DFT results

DFT (LDA) gives the (0001) surface of Sc2O3 [R-3c] (9.4 Å film) a calculated smallest direct gap of 4.141 eV. Measurements on bulk Sc2O3 (Ia-3) find an optical gap of 5.65 eV (polycrystal, Tauc analysis of the UV absorption edge).